First-principles data

Crystal; Space group; System; Functional; Result; expt.
PbSe; I4/mmm, No. 139; -; HSEsol; computed band gap 0.69 eV; PbSe (Fm-3m): band gap 0.27 eV (powder, diffuse reflectance)
Cd3Zn2Se3Te2; Cm; -0.75% uniaxial strain along [100]; vdW-DF-cx; electron effective mass 0.07 m_e; -